According to HSE, Pb3SeTe2 (Immm) has a ρ_calc of 8.053 g cm⁻³, an average nearest-neighbor distance of 3.157 Å, a cell length a of 4.519 Å, a lattice parameter b of 6.421 Å, a c lattice constant of 13.59 Å and an average Pb-site bond length (6 nearest neighbors) of 3.204 Å.

At the vdW-DF2 level, La2CrMoO8 (C2) (remark: doubtful: it includes the strain energy of another functional's geometry) shows a LaMoO4–LaCrO4 mixing energy (C2/c endmembers as reference) of -30.14 meV/atom.

According to MS-B86bl, MgHg4Se5 (I-4m2) has a computed Eg of 0.00 eV.

At the HSE level, Au2AgAl (P4/mmm) (remark: doubtful) shows an average Fermi velocity of 11.74 10⁵ m/s.

At the PET-OMat-S (machine-learned potential) level, Ta3Cr2 (R-3m) shows a bulk modulus K of 203 GPa.

At the r²SCAN level, CsRbCdMg2O4 (Cm) shows a lowest ω_opt(Γ) (< 0 if imaginary) of 32.48 cm⁻¹, a mean electronic dielectric constant ε∞ of 3.416 and a polarization-averaged long-wavelength refractive index of 1.848.

According to GGA-PBEsol, CdZnSi2Sb2P2 (C2) has a bulk modulus K of 66 GPa.

According to GGA-PBEsol, YSc2InN (P4/mmm) has a lowest ω_opt(Γ) (< 0 if imaginary) of 113.0 cm⁻¹, an ab-plane electron-phonon resistivity at room temperature of 22.93 μΩ-cm, a ρc (phonon-limited, 300 K) of 22.49 μΩ-cm, an EPC constant λ of 0.178 and a 300 K electron mean free path of 9.707 nm.

At the PBEsol+DMFT level, ZrTi2B2 (I4/mmm) shows a computed Eg of 0.00 eV.

According to GGA-PBEsol, HfTiLi2 (P4mm) has a ρ(300 K) of 41.4 μΩ-cm.

According to GGA-PBEsol, Rh3CoGa2 (P-3m1) has a vt (polycrystal) of 2.721 km s⁻¹ and a Debye characteristic temperature from elastic data of 386.3 K.

At the r2SCAN+D3(BJ)-ATM+SOC level, TiTa4Mo (C2/m) ([100] axis strained uniaxially by -0.75%) shows an average volume per atom of 17.2 Å3/atom.

According to r²SCAN, MgLaCuP2 (P3m1) has an effective mass of electrons of 0.53 m_e.

At the GGA-PBEsol level, FeNi5 (Cmmm) shows a bulk modulus K of 227 GPa.

According to GGA-PBEsol, Mg3CdSe4 (Cmmm) (on the lattice of Mg3ZnSe4) (remark: without LO-TO splitting) has a top zone-centre optical mode of 318 cm⁻¹.

At the HSE level, BaCrNiAs2 (I-4m2) (at 4 GPa) (remark: doubtful) shows a total magnetic moment per atom of 0.40 Bohr magnetons per atom.

According to GGA-PBEsol, NaLiTiTeO6 (R3) has a ΔEf of -2.03 eV atom⁻¹.

At the HSE level, Eu2Au4ZnGaIn2 (C222) shows a total magnetic moment per atom of 1.43 Bohr magnetons per atom.

At the SevenNet-l3i5 (machine-learned potential) level, CoAl2 (P4/mmm) shows a ΔEf of -0.50 eV atom⁻¹.

At the HSE level, VHf2S2Se4 (C2) (remark: doubtful: it includes the strain energy of another functional's geometry) shows a ΔEf of -1.34 eV atom⁻¹.

At the BLYP level, BaCdCu (P-6m2) (remark: without LO-TO splitting) shows a top zone-centre optical mode of 135 cm⁻¹.

According to HISS, Ta4Mo (R-3m) ([11-20] axis strained uniaxially by +1.5%) has an electronic DOS in a window of about ±0.2 eV centered on the Fermi energy of 0.788 states/eV per atom, an E_strained − E_unstrained of 2.422 meV/atom and a σ (uniaxial, tension positive) of 3.450 GPa.

According to r2SCAN+D3(BJ), ZnIn2GeO6 (R3) has a ΔEf of -1.81 eV atom⁻¹.

At the HSE level, In3Al3Sb2As4 (P3m1) (-3% biaxial strain parallel to (11-20)) shows a lowest ω_opt(Γ) (< 0 if imaginary) of 29.88 cm⁻¹.

At the rVV10 level, titanium(IV) selenide (TiSe2) (R3m) shows an average volume per atom of 22.7 Å3/atom. As measured, TiSe2 (P-3m1) has a volume of 21.80 Å³/atom (diffraction).

According to r²SCAN, TaAu (Cmcm) has a lowest ω_opt(Γ) (< 0 if imaginary) of 55.85 cm⁻¹.

According to PET-OMat-S (machine-learned potential), Nb3Mo3CuAl (Pmm2) (remark: without LO-TO splitting) has a top zone-centre optical mode of 332 cm⁻¹.

According to HSE, platinous sulfide (PtS) (P4_2/m) ([110] axis strained uniaxially by -1.5%) has a computed Eg (direct) of 1.302 eV. When unstrained PtS (P42/mmc) is measured, the band gap is 0.64 eV (thermal gap).

According to HSE, Ti2CuPd5 (I4/mmm) has a ΔEf of -0.65 eV atom⁻¹.

At the r²SCAN level, BaIrNiCu (R3m) shows an average volume per atom of 21.0 Å3/atom.

At the GGA-PBEsol level, Mo2BP (P6_3/mmc) shows a ΔEf of -0.47 eV atom⁻¹.

At the DFT-LDA level, Rb2MnI4 (I4/mmm) (biaxially strained by -2.25% in the (001) plane, cell otherwise fixed) shows a total magnetic moment per atom of 0.00 Bohr magnetons per atom.